Computed values

* trigonal Cr4ZrSe8 (space group P-3m1), spins alternating (10-10) planes: DFT-PBEsol cell volume per atom 19 Å^3/atom
* tetragonal RbLiMgSe2 (space group I-4m2): SevenNet-0 (machine-learned potential) cell volume per atom 27 Å^3/atom
* tetragonal Pd6AuCu (space group P4/mmm): EAM (force field) cell volume per atom 15 Å^3/atom
* Cd2FeHgTe4 (space group Pmm2), +1.5% uniaxial strain along [010]: DFT-HSE06 cell volume per atom 34 Å^3/atom
* trigonal CsZnInCl6 (space group P312): PBEsol+D3 cell volume per atom 30 Å^3/atom
* orthorhombic Ti4MnCo (space group Cmmm): HISS+SOC cell volume per atom 14 Å^3/atom
* CH8AsN3O4 (space group P21/c), at 2 GPa: r2SCAN+D3(BJ) cell volume per atom 8 Å^3/atom [experiment: CH8AsN3O4 (P21/c) at ambient pressure: volume 9.58 Å³/atom (295 K, diffraction)]
* tetragonal Y2Mn3CoSi4 (space group P-4m2): DFT-PBEsol cell volume per atom 15 Å^3/atom
* cubic NbRh2Al (space group Fm-3m): PET-OMAD-S (machine-learned potential) cell volume per atom 15 Å^3/atom
* orthorhombic Ca2SnO4 (space group Pbam), -1.5% biaxial strain in the (010) plane: rigid-ion Morse (force field) cell volume per atom 13 Å^3/atom [experiment: unstrained Ca2SnO4 (Pbam): volume 13.02 Å³/atom (diffraction)]
* cubic Ba4Pt (space group Pm-3m), -0.75% biaxial strain in the (001) plane: PET-MAD-S 1.6 (machine-learned potential) cell volume per atom 50 Å^3/atom
* rhombohedral COS (space group R3m), at 1 GPa: r2SCAN+D3(BJ) cell volume per atom 19 Å^3/atom
* rhombohedral Cs5AuAsP (space group R-3m), R-3m order with 100% unlike pairs: DFT-HSE06 cell volume per atom 40 Å^3/atom
* orthorhombic Co5Ni (space group Cmmm): SevenNet-0 (machine-learned potential) cell volume per atom 11 Å^3/atom
* monoclinic C4H12Al2B12Cl12 (space group P2_1/c), at 3 GPa: HSE06+D3 cell volume per atom 13 Å^3/atom [experiment: C4H12Al2B12Cl12 (P21/c) at ambient pressure: volume 15.47 Å³/atom (100 K, diffraction)]
* Hf4Pt3Pd (space group Pm): DFT-r2SCAN cell volume per atom 19 Å^3/atom
* rhombohedral Nb (space group R-3m): GFN1-xTB (tight binding) cell volume per atom 19 Å^3/atom [experiment: Nb (Im-3m): volume 17.98 Å³/atom (diffraction)]
* tetragonal Fe2IrAl3 (space group P4/mmm): PET-OMat-S (machine-learned potential) cell volume per atom 12 Å^3/atom
* BaTaP2 (space group R-3m): r2SCAN+SOC cell volume per atom 22 Å^3/atom
* rhombohedral CdMn3Se2Te2 (space group R3m), at 0.5 GPa: PET-OMat-S (machine-learned potential) (remark: not the ground state) cell volume per atom 30 Å^3/atom
* ZnBrI (space group P63mc), at 4 GPa: r2SCAN+D3(BJ) cell volume per atom 25 Å^3/atom
* frohbergite (FeTe2): DFT-r2SCAN cell volume per atom 21 Å^3/atom [experiment: volume 21.44 Å³/atom (diffraction)]
* tetragonal V3Fe4 (space group I4/mmm), +2% biaxial strain in the (001) plane: PET-OMat-S (machine-learned potential) cell volume per atom 12 Å^3/atom
* MgGa2GeO6 (space group R-3): DFT-r2SCAN cell volume per atom 10 Å^3/atom